Simulation summary

Crystal & Space group & Case & observed & Method & Cell volume per atom [Å3/atom] \\
\hline
Hf5Hg & P4/mmm & - & - & DFT (PBEsol) & 21.2 \\
BeSe & P4/nmm & uniaxially strained by -0.5% along [100] & - & rVV10 & 18.9 \\
Mn2N & P63/mmc & - & - & DFT (PBEsol) & 8.5 \\
Mg2OS & Pmmn & - & - & DFT (PBEsol) & 13.8 \\
HfZr2TiO8 & P-42m & biaxially strained by +0.5% in the (100) plane & - & DFT (PBEsol) & 10.8 \\
NbPd2 & I4/mmm & - & - & r2SCAN meta-GGA & 15.9 \\
Hf2MoSiC4 & P3m1 & +2.25% uniaxial strain along [1-100] & - & r2SCAN-L & 13.8 \\
AgAlSe2 & P-4m2 & - & AgAlSe2 (I-42d): volume = 23.83 Å³/atom (diffraction) & DFT-LDA & 23.4 \\
Mg2Sb2O7 & C2/m & - & - & optB86b-vdW+U & 13.8 \\
AlNb2GaSb2 & P-4m2 & - & - & r2SCAN meta-GGA & 19.4 \\
cubic antiperovskite Ca3SnO & - & uniaxially strained by -4.5% along [111] & unstrained Ca3SnO (Pm-3m): volume = 22.59 Å³/atom (diffraction) & DFT (PBEsol) & 21.2 \\
Cd4TeSe3 & P-43m & - & - & r2SCAN meta-GGA & 30.4 \\
MgCd4S5 & R3m & - & - & mBEEF & 25.1 \\
CaCN2 & R-3m & - & volume = 14.54 Å³/atom (diffraction) & MS2 & 14.5 \\
chalcopyrite ZnSnP2 & I-42d & +1.6% uniaxial strain along [001] & - & HSE06 hybrid DFT & 22.9 \\
CaZn2PBr3 & Pm & - & - & DFT (PBEsol) & 26.5 \\
rhombohedral KNbO3 & - & - & KNbO3 (P4mm): volume = 12.98 Å³/atom (diffraction) & optB86b-vdW & 13.3 \\
CaBr2 & Fm-3m & - & CaBr2 (Pnnm): volume = 32.74 Å³/atom (diffraction) & PET-MAD-S 1.6 (machine-learned potential) & 30.2 \\
MgSO4 & I-4 & - & MgSO4 (Pnma): volume = 11.30 Å³/atom (4 K, diffraction) & BLYP & 17.5 \\
TiIrRuCu & Pmmm & - & - & r2SCAN+D3(BJ) & 13.3 \\
AgCu3Al2 & Cmmm & - & - & r2SCAN meta-GGA & 13.4 \\
Sc4S & R-3m & - & - & MACE-MPA-0 (machine-learned potential) & 22.6 \\
SrAg2GaSn & Imm2 & - & - & r2SCAN-L & 23.9 \\
SrInAlTeSe3 & Aem2 & - & - & r2SCAN meta-GGA & 30.8 \\
In3Ga3Sb2P4 & Cm & - & - & DFT (PBEsol) & 25.2 \\
Rb2ZrClI3Br2 & Cm & uniaxially strained by +2% along [001] & - & HISS & 40.2 \\
HfAsP & P4/nmm & - & - & DFT (PBEsol) & 16.9 \\
Pb2Sn2SeS2Te & Cm & - & - & r2SCAN+rVV10 & 27.9 \\
CeOsSi3 & I4mm & - & - & revTPSS & 17.2 \\
GaAl2N3 & P-3m1 & at 8 GPa & - & DFT (PBEsol) & 8.4 \\
SrRuHgH6 & R3m & - & - & AM05 & 11.1 \\
Y2PtAg & Amm2 & - & - & HSE06 hybrid DFT & 23.4 \\